Simulation summary

* monoclinic ordered Ge₀.₇₅Si₁.₂₅C (Pm), P = 15 GPa: GFN1-xTB (tight binding) (remark: doubtful: it relaxed to a cell whose proportions differ from the given one's by over 8%) near-Fermi-level density of states (DOS, window half-width ≈ 0.4 eV) 0.215 states/eV per atom
* hexagonal AuGaTe₂ (P-6m2): PBE+D3(BJ) near-Fermi-level density of states (DOS, window half-width ≈ 0.4 eV) 0.480 states/eV per atom
* rhombohedral YFe₃ (R-3m), -1.6% (0001) biaxial strain: PBE near-Fermi-level density of states (DOS, window half-width ≈ 0.4 eV) 1.021 states/eV per atom, spin polarisation in the vicinity of the Fermi level -15.86 %, maximum local spin moment 2.193 Bohr magnetons, E_strained − E_unstrained 4.924 meV/atom, mean in-plane stress σ_∥ (positive = tensile) -3.227 GPa [measured: unstrained YFe3 (R-3m): ordered moment = 1.77 μB (polycrystal, for Fe, 2 K, mean over Fe sites)]
* hexagonal NbFe₆Pb₆ (P6/mmm): PBEsol near-Fermi-level density of states (DOS, window half-width ≈ 0.4 eV) 0.834 states/eV per atom, spin polarisation in the vicinity of the Fermi level -38.07 %, maximum local spin moment 2.444 Bohr magnetons
* monoclinic HfWO₄ (Pc): MS2 near-Fermi-level density of states (DOS, window half-width ≈ 0.4 eV) 0.329 states/eV per atom
* VMo3C2 (Pc), -2% biaxial strain in the (001) plane: PBEsol near-Fermi-level density of states (DOS, window half-width ≈ 0.4 eV) 0.555 states/eV per atom, E_strained − E_unstrained 16.31 meV/atom, mean in-plane stress σ_∥ (positive = tensile) -11.34 GPa
* TaVN2 (P-6): revTPSS near-Fermi-level density of states (DOS, window half-width ≈ 0.4 eV) 0.221 states/eV per atom
* monoclinic Mn₅Se₈ (C2/m): RPBE near-Fermi-level density of states (DOS, window half-width ≈ 0.4 eV) 0.609 states/eV per atom, spin polarisation in the vicinity of the Fermi level 6.97 %, maximum local spin moment 3.098 Bohr magnetons